Simulation summary

1. Sr₂GeO₄ (I4/mmm, No. 139), biaxially strained by +1.5% in the (001) plane: r2SCAN (remark: without LO-TO splitting) highest Γ-point phonon frequency 584 cm-1
2. Ca₃Al₄Zn₂ (P6̄2m, No. 189): LDA (remark: doubtful) density of electronic states g(E) within roughly 0.2 eV on either side of the Fermi level 0.495 states/eV per atom
3. 21R-SiC (R3m), +2.4% uniaxial strain along [1-100]: DSH theoretical min. direct gap 4.123 eV; vs experiment: unstrained SiC (cubic, F-43m): smallest direct gap 6.0 eV (300 K)
4. SrCaBi4O8 (Cm), -1.2% biaxial strain in the (100) plane: rVV10 (remark: without LO-TO splitting) highest Γ-point phonon frequency 625 cm-1
5. Mg₄SSe₂Te (R3m, No. 160): PET-OMat-S (machine-learned potential) B_0 42 GPa
6. B11 AgTi (P4/nmm, No. 129): LDA (remark: doubtful) mean magnitude of the group velocity on the Fermi surface 2.297 10⁵ m/s
7. chalcopyrite ZnGeP₂, biaxially strained by -0.5% in the (110) plane: HSE06 theoretical min. direct gap 2.015 eV, strain energy E_s 0.575 meV/atom, average in-plane stress (tensile positive) -0.924 GPa; vs experiment: unstrained ZnGeP2 (chalcopyrite, I-42d): smallest direct gap 2.37 eV (298 K)
8. HfPdCuIn (F4̄3m, No. 216), biaxially strained by +3% in the (110) plane: r2SCAN mass density 11.07 g/cm³, mean NN distance 2.759 Å, shortest center-to-vertex distance in the In coordination polyhedron 2.742 Å, longest In–neighbour distance in the first coordination sphere 2.911 Å, relative change in the (110) interplanar spacing -2.732 %
9. AlB₃N₄ (Pm, No. 6), -0.5% axial strain in the [001] direction: r2SCAN+rVV10 theoretical VBM–CBM gap 3.42 eV
10. Fe₃Al₂Sn (P3̄m1, No. 164): PBEsol+DMFT maximum long-time d-shell magnetic moment in the paramagnetic phase 0.452 Bohr magnetons, maximum equal-time d-shell moment 1.699 Bohr magnetons, m*/m_band 1.575
11. chalcopyrite CuAlS₂, biaxially strained by -1.5% in the (110) plane: PET-OMAD-S (machine-learned potential) lowest zone-center optical phonon frequency (negative if imaginary) 74.71 cm-1
12. ZnTe (P63mc): PBEsol lowest zone-center optical phonon frequency (negative if imaginary) 17.03 cm-1
13. Ta3CrRu4 (Im-3m): PBEsol magnetization M 0.49 μ_B/atom
14. CaSnS2 (P4/mmm), +3% biaxial strain in the (001) plane: BEEF-vdW (remark: doubtful: the gap is so narrow that the bands may be crossed or inverted) theoretical VBM–CBM gap 0.14 eV
15. Ga₃AlSb₃As (Pm, No. 6): LDA ΔE_mix vs. Amm2 Ga₃AlSb₄ and Amm2 Ga₃AlAs₄ 24.59 meV/atom
16. ZrTiCu₂Si₄ (P4mm, No. 99): PET-OMAD-S (machine-learned potential) volume per atom 14.2 Å^3/atom
17. Y₂ScAlN₄ (Pmmm, No. 47): DD-r2SCANH theoretical min. direct gap 1.538 eV
18. PoTeSe₄ (P2/m, No. 10), +5.4% shear, axes [100] and [010]: BEEF-vdW (remark: without LO-TO splitting) highest Γ-point phonon frequency 198 cm-1
19. Hf₄CF₃ (Pm3̄m, No. 221): PBEsol E_form -1.01 eV/atom
20. ScAuO₂ (P6₃/mmc, No. 194): PBEsol m_h* (harmonic average over directions) 0.606 m_0
21. CuZnCl3 (Cmc21): HSE06+D3(BJ) volume per atom 21.4 Å^3/atom
22. CsSrCO₃F (P6̄m2, No. 187), biaxially strained by +1.5% in the (112̄0) plane: PBEsol+D3(BJ) volume per atom 17.1 Å^3/atom
23. ilmenite LiNbO₃, biaxially strained by +2% in the (112̄0) plane: PBEsol (remark: without LO-TO splitting) highest Γ-point phonon frequency 771 cm-1; vs experiment: unstrained LiNbO3 (R-3): highest zone-centre phonon 738 cm⁻¹ (powder, Raman scattering)
24. BaMg₂O₃ (P3̄m1, No. 164): PBEsol C33 256.5 GPa, C44 66.14 GPa, ν (Hill average) 0.285, longitudinal acoustic velocity (polycrystalline average) 6.063 km s⁻¹, transverse elastic wave velocity in the polycrystal 3.324 km s⁻¹, Θ_D (elastic) 472.7 K